Calculated properties

Formula & Symmetry & Case & Functional & Remark & Result & expt. \\
\hline
CuLaBaTe3 & #62 & - & r2SCAN+rVV10 & - & volume 33.4 Å³/atom & volume 32.60 Å³/atom (diffraction) \\
ordered Ga1.875Al0.125TeSe4 & #82 & - & HSEsol & - & formation energy -0.52 eV/atom & - \\
Ba7NiTa16O48 & C2 & no spin & B3LYP & - & density 6.78 g/cm³ & - \\
ordered AgGa0.125Al0.875S2 & #82 & - & G0W0 with spin-orbit coupling & - & computed band gap 3.33 eV & - \\
RaGe7N10 & Pc & - & G0W0 with spin-orbit coupling & - & computed band gap 4.08 eV & - \\
AlZrHf2 & #194 & - & r2SCAN & - & shear modulus 51 GPa; Young's modulus 130 GPa & - \\
B2 TlLi & - & (2 1 1) facet & r2SCAN & - & work function 3.61 eV & - \\
potassium niobium oxide & #38 & - & HSE06 & - & volume 13.0 Å³/atom & volume 12.94 Å³/atom (diffraction) \\
Ni2AcGe & #62 & - & r2SCAN & - & volume 18.3 Å³/atom & - \\
AgNd5Se8 & #82 & (1 1 0) facet, alternative slab cut & r2SCAN+rVV10 & - & surface energy 0.72 J/m2 & - \\
InAuPd4 & #12 & - & r2SCAN+rVV10 & - & bulk modulus 174 GPa & - \\
IrNiPr2 & #11 & - & r2SCAN & - & formation energy -0.50 eV/atom & - \\
Zr6N5 & C2/m & interstitial He & r2SCAN & in a cell of 22 atoms & binding energy of one added He atom -3.02 eV; volume that one added He atom takes up 4.2 Å³ & - \\
trititanium pentoxide & #12 & - & r2SCAN & - & formation energy -3.23 eV/atom & formation enthalpy -2459.4 kJ/mol (298 K) \\
hexagonal copper monosulfide & - & (0001) facet & RPBE & on the Cu side of (0001), next to Cu and S & barrier to splitting gaseous O2 in RPBE 0.86 eV; energy of O2's fragments side by side in RPBE -0.88 eV & - \\
ZrGeSb & #129 & - & r2SCAN & - & formation energy -0.65 eV/atom & - \\
SnBi12O20 & #197 & Mg(i) & the study of a defect (r2SCAN, against HSE06's band edges, with one trapped carrier's self-interaction removed) & - & defect's formation energy in mid-gap, under the growth that favours it 1.35 eV; interstitial's formation energy in mid-gap, from its element -2.46 eV & - \\
Hg12Mg & #204 & - & r2SCAN+rVV10 & - & computed band gap 0.00 eV & - \\
luzonite-type In0.75Ga0.25As & #215 & - & r2SCAN+rVV10 & - & formation energy -0.37 eV/atom & - \\
GaTa2 & #140 & (2 1 1) facet & r2SCAN & - & surface energy 2.56 J/m2 & - \\
VAgK2S4 & #70 & - & an optimally tuned hybrid with spin-orbit coupling & - & computed band gap 3.13 eV & - \\
CoBiSb14Te24 & #8 & - & r2SCAN+rVV10 & - & formation energy -0.12 eV/atom & - \\
CuAu8 & I4/mmm & (110) surface & r2SCAN & - & work function 5.04 eV & - \\
NaLaPdO3 & C2/m & - & HSE06 & - & computed least direct gap 2.49 eV & - \\
Sc3AsTe2 & #12 & (1 3 1) facet & r2SCAN+rVV10 & - & work function 3.46 eV & - \\
In2HgCu2S5 & #8 & substitutional vanadium impurity at the copper site & the study of a defect (r2SCAN, against HSE06's band edges) & - & defect's formation energy in mid-gap, under the growth that favours it 1.58 eV & - \\
Zr3Sr4O10 & #61 & - & an estimate of Ce³⁺'s light (r2SCAN+U ΔSCF and a learned potential's force constants) & - & estimated Stokes shift of Ce³⁺ 0.63 eV; estimated width of each of Ce³⁺'s two emission bands at 300 K 315 meV & - \\
GeF2 & P212121 & - & HSE06 & - & computed least direct gap 5.58 eV; computed band gap with spin-orbit coupling 5.18 eV & - \\
Ga2Ca3Si3O12 garnet & - & - & r2SCAN & - & computed band gap 5.29 eV & - \\
CdAg2SiSeS3 & #8 & (1 1 1) facet & r2SCAN & - & surface energy 0.40 J/m2 & - \\
Hg2TeS & Pna21 & (110) surface & r2SCAN+rVV10 & - & surface energy 0.26 J/m2 & - \\
Hf2CN4 & #164 & (01-11) facet & r2SCAN+rVV10 & - & ionization potential 5.76 eV & - \\